ordered InSe0.5S0.5 (space group P-3m1), +0.5% biaxial strain in the (0001) plane by HSE06@PBE -> calculated smallest direct gap 1.172 eV
ordered PbZr0.5Hf0.5O3 (space group Pmm2), +2% biaxial strain in the (001) plane by DFT (PBEsol) (remark: doubtful) -> hole mass (harmonic mean over directions) 0.612 m_e
HfCo6Ge4Si2 (space group P-6m2) by DFT (PBEsol) -> formation energy -0.5 eV/atom
Si3CGe2 (space group Cm) by PET-MAD-S 1.6 (machine-learned potential) -> volume 17 Å³/atom
CoAg (space group R-3m), spins ferromagnetic by RPBE -> volume 15 Å³/atom
BaSrZr2O6 (space group Amm2), +3% biaxial strain in the (010) plane, other dimensions held by DFT (PBE) -> calculated smallest direct gap 3.420 eV
ordered Sn0.5Si0.5O2 (space group F-43m), at 5 GPa by r2SCAN meta-GGA (remark: doubtful) -> hole mass (harmonic mean over directions) 2.607 m_e
ordered Ge1.5Sn1.5N4 (space group Imm2) by PET-MAD-S 1.6 (machine-learned potential) -> elastic Debye temperature 605.4 K
Ba3SiSe (space group P3m1) by PET-OMat-S (machine-learned potential) (remark: without LO-TO splitting) -> highest zone-center phonon 211 cm-1
BaPbSn2O6 (space group Pmm2), +2% biaxial strain in the (100) plane, other dimensions held by DFT (PBE) -> mean distance to the nearest neighbour 2.228 Å, shortest distance from Ba to its first shell of neighbours 2.936 Å, longest distance from Ba to its first shell of neighbours 3.172 Å
NiAs-type SnCu, -1.5% uniaxial strain along [0001] by PET-OMat-S (machine-learned potential) (remark: without LO-TO splitting) -> highest zone-center phonon 223 cm-1
CoPd (space group R-3m), at 6 GPa by DFT (PBEsol) -> magnetic moment 1.1 μB/atom [lab value: CoPd (phase not stated) at ambient pressure: saturation moment per atom = 1.16 μB]
Fe3CoB4 (space group Pm), +2% uniaxial strain along [001] by DFT (PBE) -> lattice constant a 3.955 Å, lattice constant b 2.946 Å, lattice constant c 5.476 Å, density 7.020 g/cm³, mean distance to the nearest neighbour 1.956 Å, shortest distance from B to its first shell of neighbours 1.788 Å
full-Heusler NbFe2Al (space group Fm-3m) by DFT (PBE) -> lowest optical phonon at the zone centre (negative if imaginary) 228.4 cm⁻¹
Cs2InTiH6 (space group Fm-3m) by LDA (VWN) -> density of states within about 0.2 eV of the Fermi level 0.631 states/eV per atom, spin polarisation near the Fermi level 99.71 %, largest spin moment on one atom 0.755 μB
FePtNi6 (space group Fm-3m) by DFT (PBEsol) -> volume 11 Å³/atom
Ca3TiCAs2 (space group P-6m2), at 4 GPa by DFT (PBE) (remark: not the ground state) -> lattice constant a 3.709 Å, lattice constant c 12.78 Å, density 3.597 g/cm³, mean distance to the nearest neighbour 2.574 Å, shortest distance from Ca to its first shell of neighbours 2.600 Å, longest distance from Ca to its first shell of neighbours 2.906 Å
ZrNbN2 (space group P4/mmm), +2.4% biaxial strain in the (001) plane by DFT (PBE) -> lowest optical phonon at the zone centre (negative if imaginary) 133.6 cm⁻¹
Li2I3 (space group R-3c) by WC -> volume 29 Å³/atom
zinc blende cadmium selenide by DFT (PBEsol) -> density 5.650 g/cm³, mean distance to the nearest neighbour 2.634 Å, lattice constant a 6.082 Å, mean distance from the Se site to its 4 nearest neighbours 2.634 Å [lab value: density = 5.66 g/cm³ (zinc blende), a = 6.05 Å (sphalerite, 298 K)]
BaPbHf2O6 (space group Pmm2) by DFT (PBEsol) -> volume 14 Å³/atom
Pb2FeNbO6 (space group P4/mmm) by DFT (PBEsol) (remark: not the ground state) -> magnetic moment 0.4 μB/atom
PbFe2SnO6 (space group P4/mmm), at 1.5 GPa by CHGNet 0.3.0 (machine-learned potential) -> volume 12 Å³/atom
cassiterite (tin dioxide), +1.2% biaxial strain in the (110) plane by DFT (PBE) (remark: without LO-TO splitting) -> highest zone-center phonon 687 cm-1 [lab value: unstrained SnO2 (rutile, P42/mnm): highest zone-centre phonon = 779.5 cm⁻¹ (powder, 80 K, Raman spectroscopy)]